First-principles data

Within SevenNet-l3i5 (machine-learned potential), FeCo₄Ni (#156) is found to have an E_f of 0.0 eV/atom. Within optPBE-vdW, MgAu₂O₄ (#88) is found to have an E_f of -1.0 eV/atom. Al₃BP₃Sb (#38) was studied in PET-MAD-S 1.6 (machine-learned potential), where its VRH shear modulus G equals 52.15 GPa, its polycrystalline Young's modulus (Hill) equals 129.4 GPa, its Poisson's ratio from the Hill-averaged bulk and shear moduli equals 0.240, its Vickers hardness (empirical model) equals 7.875 GPa, its longitudinal wave velocity of the polycrystalline aggregate equals 6.933 km/s and its transverse elastic wave velocity in the polycrystal equals 4.053 km/s. Within r²SCAN, CaFe₂Si₂ (#139) (-1% uniaxial strain parallel to [100]) is found to have a lowest zone-center optical phonon frequency (negative if imaginary) of 166.9 1/cm. Within r²SCAN, Ag₃SeO₄F (#215) is found to have a lowest zone-center optical phonon frequency (negative if imaginary) of 30.83 1/cm. InAlGa2TeSe3 (Cm) (-0.8% biaxial strain in the (100) plane) was studied in mBEEF, where its calculated smallest direct gap equals 1.251 eV. SrSn3Te3Se (Amm2) was studied in r²SCAN (remark: without LO-TO splitting), where its highest phonon wavenumber at q = 0 (without LO–TO splitting) equals 142 1/cm. Within r²SCAN, CdZn₃SnO₆ (#160) is found to have a mean atomic volume of 13 Å^3/atom. Ba₂SiGeO₆ (#4) was studied in rigid-ion Morse (force field), where its VRH shear modulus G equals 18.79 GPa, its polycrystalline Young's modulus (Hill) equals 48.14 GPa, its highest Γ-point phonon frequency of the simulation cell equals 954.4 1/cm, its mixing enthalpy with respect to P212121 BaSiO₃ and P212121 BaGeO₃ equals 2.662 meV/atom, its Poisson's ratio from the Hill-averaged bulk and shear moduli equals 0.281 and its longitudinal wave velocity of the polycrystalline aggregate equals 3.667 km/s. Y₂In₂S (#166) was studied in r²SCAN, where its mean atomic volume equals 27 Å^3/atom. Within EV93, β-Ge₃N₄ is found to have a calculated smallest direct gap of 2.558 eV. NaAgF₂ (#11) was studied in PBEsol, where its calculated smallest direct gap equals 1.154 eV. Within PBEsol, Mg₂ZnCdSe₄ (#8) is found to have a calculated Eg of 1.5 eV. When unstrained SnS2 (CdI2 (brucite) type, one-layer hexagonal, P-3m1) is measured, a = 3.638, c = 5.88 Å (single crystal, 300 K, single-crystal X-ray diffraction). When unstrained SnS2 (hexagonal, P-3m1) is measured, the density is 4.5 g/cm³. berndtite (SnS₂) (#164) (-2% uniaxial strain parallel to [11̄00]) was studied in r2SCAN+D3(BJ), where its lattice parameter a equals 3.608 Å, its lattice constant c equals 5.978 Å, its density ρ equals 4.448 g/cc, its average nearest-neighbor distance equals 2.543 Å, its d_min(S–first shell) equals 2.543 Å and its longest S–neighbour distance in the first coordination sphere equals 2.571 Å. Ag₂Au₂TeSe (#35) was studied in r2SCAN+D3(BJ), where its E_f equals 0.0 eV/atom. wurtzite MgS (P63mc) was studied in vdW-DF, where its calculated Eg equals 3.8 eV. Within r²SCAN, LiInS2 (I41/amd) is found to have an E_f of -1.1 eV/atom. Within HSE06, Ni2GaSb (P-6m2) is found to have a lowest zone-center optical phonon frequency (negative if imaginary) of 144.6 1/cm. Within r²SCAN, Y₂PdAg (#123) ((110) plane strained biaxially by +2%, remaining dimensions unchanged) is found to have a lowest zone-center optical phonon frequency (negative if imaginary) of 70.27 1/cm. BaScGeF (#129) (+2% (110) biaxial strain) was studied in WC, where its strain-induced change in total energy equals 4.567 meV/atom and its mean in-plane stress σ∥ (positive = tensile) equals 1.545 GPa. Within SOGGA11, TiNb₂Si₂ (#127) is found to have an E_f of -0.7 eV/atom. LuCuO₂ (#194) was studied in DD-r2SCANH+SOC, where its calculated smallest direct gap equals 4.661 eV. Within PBEsol, Mo₄SnGeC₂ (#187) (cell parameters taken from Mo₄AlGeC₂) is found to have a basal-plane ρe-ph at 300 K of 26.44 μΩ·cm, a phonon contribution to the c-axis resistivity at 300 K of 114.6 μΩ·cm, an EPC constant λ of 0.696 and a conduction-electron mean free path at 300 K of 3.212 nm. Within HSE06, MgZn₇S₅Se₃ (#156) is found to have a calculated Eg of 2.7 eV.